First-principles data

r2SCAN run on YInAlN3 [P3m1], -3% biaxial strain in the (0001) plane, other dimensions held finished: harmonic mean of the directional hole effective masses = 0.714 mₑ
PET-MAD-S 1.6+D3(BJ) (machine-learned potential) run on MoS6W2 [P3m1, #156], biaxial ε_∥ = +3%, (0001) plane finished: strain energy per atom = 30.82 meV/atom, half-trace of the in-plane stress tensor (compression negative) = 8.752 GPa
PBEsol run on EuHfLiO6W [F-43m, #216] finished: total magnetic moment per atom = 0.7 Bohr magnetons per atom
r2SCAN run on Li2Ni2O6Sb [C2221, #20] finished: largest local magnetic moment (spin contribution) = 1.620 Bohr magnetons
r2SCAN+rVV10 run on NaCuSe [P4/nmm] finished: volume per atom = 18 A^3/atom [expt.: volume 19.11 Å³/atom (diffraction)]
WC run on O10Ta3V [Pm, #6] finished: harmonic mean of the directional hole effective masses = 2.281 mₑ
PET-OMat-S (machine-learned potential) run on BaO3Ti [I4/m, #87] finished: volume per atom = 16 A^3/atom [expt.: BaO3Ti (R3m): volume 12.84 Å³/atom (diffraction)]
PBEsol run on L12 Co3Ta [Pm-3m, #221] finished: density of states N(E) averaged over approximately E_F ± 0.2 eV = 0.978 states/eV per atom, average Fermi velocity = 2.591 10⁵ m/s, G_VRH = 150.8 GPa, VRH Young's modulus = 382.4 GPa, C11 = 414.9 GPa, C12 = 204.2 GPa